Compound, Symmetry, System, expt., Method, Remark, Result
monoclinic Ta2Pd4Au3, C2/m, -, -, LDA, -, DOS within ~0.2 eV of E_F 0.330 states/eV per atom
tetragonal MnCoZrSi2, I-4m2, -, -, HSE06, doubtful: it includes the strain energy of another functional's geometry, heat of formation -0.52 eV/atom
hexagonal U2NiCdSn2, P-6m2, -, -, AM05, -, magnetization M 0.72 μB/atom
orthorhombic Ag2MgCl2Br2, Cmmm, -, -, r2SCAN, -, computed lowest direct bandgap 1.754 eV
CoNi, Pmma, at 5 GPa, "CoNi (alloy, Fm-3m) at ambient pressure: ordered moment = 1.8 μB (for Co, neutron diffuse scattering)", LDA, -, DOS within ~0.2 eV of E_F 1.044 states/eV per atom; average band velocity magnitude at E_F 2.608 10⁵ m/s; spin polarisation of the electronic states near the Fermi level -71.34 %; highest spin moment of any atom 1.635 μ_B; orbital moment of the most magnetic element 0.070 μ_B
tetragonal YSc4Ir5, P4/mmm, "(001) biaxial strain, ε = +0.8%", -, r2SCAN, -, atomic volume 17.4 Å³ per atom
monoclinic Au8Ag2InGa, C2/m, Immm ordered phase, -, HSE06, doubtful: it includes the strain energy of another functional's geometry, energy relative to the C2/m ordering 0.128 meV per atom
trigonal FePbTeO6, P312, -, -, HSE06, -, computed energy gap 1.87 eV
tetragonal AuAgSn4, I-4m2, -, -, BEEF-vdW, -, atomic volume 26.1 Å³ per atom
double perovskite LiLa2NbO6, -, "(001) biaxial strain, ε = -1.2%", -, r2SCAN, -, atomic volume 12.7 Å³ per atom
orthorhombic Al2SiO5, Pnnm, -, "formation enthalpy = -3.358 eV/atom (298 K, NIST-JANAF thermochemical tables)", SevenNet-0+D3(BJ) (machine-learned potential), -, heat of formation -3.02 eV/atom
triclinic C6H2B2Cl2O4, P-1, -, -, LDA, -, electron effective mass 1.75 mₑ